Crystal; Space group; System; measured; Method; Remark; Result
MoSe2; -; two-dimensional crystal; -; LDA; -; "mean distance to the closest neighbouring atom 2.505 Å; vertical distance between the top and bottom atoms 3.321 Å; a-axis lattice constant 3.249 Å; average Se-site bond length (3 nearest neighbors) 2.505 Å"
Sr2ZnMoO6; I4/m; -; volume 12.46 Å³/atom (diffraction); r2SCAN+D3(BJ); -; cell volume per atom 12.3 Å^3/atom
Ge3C; P3m1; sheared by +4.5% between the [1-100] and [0001] axes; -; r2SCAN+D3(BJ); -; near-Fermi-level density of states (DOS, window half-width ≈ 0.2 eV) 0.143 states/eV per atom
half-Heusler MgCuSn; -; -; volume 20.09 Å³/atom (diffraction); PW91; -; cell volume per atom 20.2 Å^3/atom
Cu3TaAs2I2; Cmm2; -; -; PBE; -; calculated band gap E_g 0.46 eV
TaW7; P2/m; uniaxial [001] strain of -0.75%; -; PBEsol; -; "a-axis lattice constant 2.749 Å; length of lattice vector b 8.972 Å; c-axis lattice parameter 5.208 Å; D_calc 19.27 g/cm^3; mean distance to the closest neighbouring atom 2.721 Å; distance from tantalum to the closest atom in its first coordination shell 2.725 Å"
Cs2SnBr6; Fm-3m; constrained to the Cs2SnI6 lattice; -; LDA; -; calculated lowest direct band-gap energy E_dir 1.307 eV
Ge9Si; R3m; under uniaxial strain of +2% in the [11-20] direction, other dimensions fixed; -; PW91; doubtful: the gap is so narrow that the bands may be crossed or inverted; calculated lowest direct band-gap energy E_dir 0.147 eV
Mg3Zn5O8; Cm; -2.25% biaxial strain in the (100) plane; -; PBEsol; -; "maximum first-shell Zn–neighbour separation r_max 1.975 Å; out-of-plane strain normal to (100) 2.329 %"
Ti5Ge3; P63/mcm; -1% isotropic strain within the (0001) plane; unstrained Ti5Ge3 (P63/mcm): volume 16.06 Å³/atom (diffraction); MACE-MPA-0 (machine-learned potential); -; cell volume per atom 16.0 Å^3/atom
Co3Ni2Si10; Immm; +3% biaxial strain in the (001) plane, other dimensions held; -; PBEsol; -; "mean distance to the closest neighbouring atom 2.333 Å; distance from cobalt to the closest atom in its first coordination shell 2.323 Å; maximum first-shell Co–neighbour separation r_max 2.357 Å"
NbTi3Si2Ge2; Pmm2; (001)-plane biaxial strain: +1.6%, cell clamped out of plane; -; PBEsol; -; "near-Fermi-level density of states (DOS, window half-width ≈ 0.2 eV) 0.519 states/eV per atom; ΔE vs. the undeformed cell 8.495 meV/atom; mean in-plane stress σ_∥ (positive = tensile) 5.585 GPa"
FeZnO2; P-6m2; -; -; PBEsol; not the ground state; cell volume per atom 11.4 Å^3/atom
LaScO3; P2/m; -; -; rev-vdW-DF2; -; m_h* (harmonic average over directions) 1.587 m0
rutile SnO2; P42/mnm; -2% biaxial strain in the (001) plane; -; PBE; -; lowest zone-center optical phonon frequency (negative if imaginary) 92.60 cm⁻¹
InGa2P3; P3m1; (11-20)-plane biaxial strain: -3.6%, cell clamped out of plane; -; GFN1-xTB (tight binding); without LO-TO splitting; highest phonon wavenumber at q = 0 (without LO–TO splitting) 408 cm⁻¹
FeTe; Cmme; +2.4% biaxial strain in the (001) plane, other dimensions held; -; rev-vdW-DF2; -; "mean distance to the closest neighbouring atom 2.543 Å; distance from tellurium to the closest atom in its first coordination shell 2.543 Å; maximum first-shell Te–neighbour separation r_max 2.543 Å"
ZnO; P63/mmc; -; -; LDA; doubtful: it includes the strain energy of another functional's geometry; total energy per atom referenced to the wurtzite (B4) structure 298.1 meV/atom
WS2; -; two-dimensional crystal; -; PBEsol; -; electron affinity (EA) 3.76 eV
Al4Sb3P; P-43m; P-42m ordering; -; PBEsol; -; "a-axis lattice constant 5.989 Å; D_calc 3.898 g/cm^3; mean distance to the closest neighbouring atom 2.518 Å"
K3TaO8; I-42m; -1.6% isotropic strain within the (001) plane; -; SCAN; -; calculated band gap E_g 3.76 eV
TiV3O8; Pmmm; -; -; SevenNet-0 (machine-learned potential); -; cell volume per atom 10.4 Å^3/atom
Hf2ZrTiO8; P-42m; -1.5% isotropic strain within the (001) plane; -; PBEsol; -; "ΔE vs. the undeformed cell 6.926 meV/atom; mean in-plane stress σ_∥ (positive = tensile) -7.098 GPa"
W2S3Se; P-3m1; (0001)-plane biaxial strain: +2.4%, cell clamped out of plane; -; PBE+D3(BJ); -; "ΔE vs. the undeformed cell 17.73 meV/atom; mean in-plane stress σ_∥ (positive = tensile) 6.258 GPa"